First-principles data

According to DFT (LDA), trigonal Ga2PAs in No. 156 (biaxially strained by +1% in the (0001) plane) has a calculated band gap of 0.60 eV. In experiments on unstrained GaP0.5As0.5 (alloy, F-43m), the band gap is 2.05 eV.
At the DFT (LDA) level, trigonal CaSnSeO6 in No. 149 (remark: without LO-TO splitting) shows a top optical phonon of 679 cm⁻¹.
According to DFT-PBEsol, tetragonal PdAuZn in No. 107 (biaxially strained by +0.75% in the (001) plane) has a lowest optical phonon at the zone centre (negative if imaginary) of 99.32 cm⁻¹.
At the PET-OMat-S (machine-learned potential) level, tetragonal Ta8Ga in No. 139 shows a shear modulus (Hill average) of 48.30 GPa, a Young's modulus (Hill average) of 132.8 GPa, an elastic constant C11 of 212.6 GPa, an elastic constant C12 of 172.7 GPa, an elastic constant C13 of 145.8 GPa and an elastic constant C33 of 231.0 GPa.
At the DFT-PBEsol level, orthorhombic Mo5Ir in No. 65 shows a lowest optical phonon at the zone centre (negative if imaginary) of 91.74 cm⁻¹.
At the DFT-r2SCAN level, rhombohedral Sc2SbAsO6 in No. 160 shows a lowest optical phonon at the zone centre (negative if imaginary) of 75.98 cm⁻¹.
According to DFT (LDA), hexagonal TiN in No. 187 (constrained to the MoN lattice) has a lowest optical phonon at the zone centre (negative if imaginary) of 436.1 cm⁻¹.
According to PET-OMat-S (machine-learned potential), Pt4Ni3PdSi4 in I-42m has a volume of 13.4 Å³ per atom.
According to DFT-PBEsol, tetragonal GdAuZn2Ga in No. 119 has a bulk modulus of 94 GPa.
At the r2SCAN+SOC level, cubic Li2AuSi in No. 216 shows a calculated band gap of 0.00 eV.
According to DFT-HSE06, orthorhombic TaPt in No. 63 has a bulk modulus of 256 GPa.
At the DFT-r2SCAN level, rhombohedral Ge3SnO6 in No. 148 (remark: doubtful) shows an energy of formation of -1.29 eV per atom.
At the DFT-r2SCAN level, cubic CdRh2Sn in No. 225 shows a density of 11.12 g/cm³, a mean distance to the nearest neighbour of 2.767 Å, a lattice constant a of 6.391 Å and a mean distance from the Sn site to its 8 nearest neighbours of 2.767 Å.
According to DFT-HSE06, rhombohedral LaBi4AgS8 in No. 160 (constrained to the LaIn4AgS8 lattice) has a calculated band gap of 1.83 eV.
According to DFT-PBEsol, tetragonal NaFeI4 in No. 82 (remark: not the ground state) has a mean electron mass of 2.04 electron masses.
According to DFT-r2SCAN, tetragonal Hf4GaSi in No. 97 has an energy of formation of -0.63 eV per atom.
At the DFT-HSE06 level, tetragonal Cs2MoF5 in No. 123 (remark: not the ground state) shows a calculated band gap of 3.35 eV.
According to DFT-PBEsol, Fe3MgSn2 in P6/mmm has a density of states within about 0.2 eV of the Fermi level of 0.665 states/eV per atom, a spin polarisation near the Fermi level of -36.71 %, a shear modulus (Hill average) of 57.91 GPa, a Young's modulus (Hill average) of 148.2 GPa, an elastic constant C11 of 184.6 GPa and an elastic constant C12 of 89.31 GPa.
At the DFT-HSE06 level, FeSi-type RuSi in No. 198 (biaxially strained by +2.25% in the (001) plane) shows a calculated smallest direct gap of 0.822 eV, an energy relative to the unstrained cell of 13.56 meV/atom and a mean in-plane stress, positive in tension of 7.469 GPa. In the lab, unstrained RuSi (P213) shows a band gap of 0.31 eV (activated resistivity).
At the LDA (VWN) level, tetragonal Ta2Pd3Ru3Si4 in No. 139 (remark: doubtful: it includes the strain energy of another functional's geometry) shows an energy of mixing from TaRu3Si2 and TaPd3Si2 in the P4/mmm structure of 38.29 meV/atom.
At the DFT-PBEsol level, tetragonal Ba3LaN4 in No. 139 shows an elastic constant C33 of 193.3 GPa, an elastic constant C44 of 37.86 GPa, a Poisson's ratio (Hill average) of 0.270, a longitudinal speed of sound in a polycrystal of 4.499 km/s, a transverse speed of sound in a polycrystal of 2.524 km/s and an elastic Debye temperature of 304.8 K.
According to MACE-MPA-0 (machine-learned potential), BaLaAgS3 in Cmcm (+1.5% uniaxial strain along [001]) has a lowest optical phonon at the zone centre (negative if imaginary) of 41.54 cm⁻¹.
According to DFT-PBEsol, SrCuAsF in P4/nmm (+3.38% shear strain between [100] and [001]) has a density of states within about 0.2 eV of the Fermi level of 0.365 states/eV per atom, an energy relative to the unstrained cell of 2.580 meV/atom and a shear stress of 1.391 GPa.
According to revM11, CdTe has a calculated band gap of 5.43 eV. Measurements on it find a band gap of 1.56 eV (zincblende, 300 K).
According to HSE06+BSE, hexagonal BaFI in No. 187 has a refractive index at 589 nm with excitons of 2.092.
At the PET-OMat-S (machine-learned potential) level, hexagonal AgZr3 in No. 187 shows a volume of 22.0 Å³ per atom. When AgZr3 (P4/mmm) is measured, the volume is 20.78 Å³/atom (diffraction).
At the DFT-HSE06 level, orthorhombic TiVWCo in No. 44 shows a calculated band gap of 0.00 eV.
According to PET-OMAD-S (machine-learned potential), monoclinic SiSnO4 in No. 14 (remark: without LO-TO splitting) has a top optical phonon of 818 cm⁻¹.
According to DFT-PBEsol, RbNa2Sc3S6 in Cm (remark: doubtful) has a hole mass (harmonic mean over directions) of 0.539 m_e.
According to GW (G₀W₀@HSE06), monoclinic SnGe3S4 in No. 6 (biaxially strained by +2.4% in the (001) plane) has a calculated smallest direct gap of 2.094 eV. Experimentally, Ge0.75Sn0.25S (Pnma) has a smallest direct gap of 1.43 eV (nanostructure, diffuse reflectance).
According to DFT-r2SCAN, tetragonal BaGaAlSe4 in No. 125 (biaxially strained by -1.5% in the (001) plane) has a volume of 28.6 Å³ per atom.
At the DFT-r2SCAN level, delta-TaNO (biaxially strained by +1.5% in the (001) plane) shows a lowest optical phonon at the zone centre (negative if imaginary) of 83.65 cm⁻¹, a mean electronic relative permittivity of 6.766 and a long-wavelength refractive index (mean over directions) of 2.601.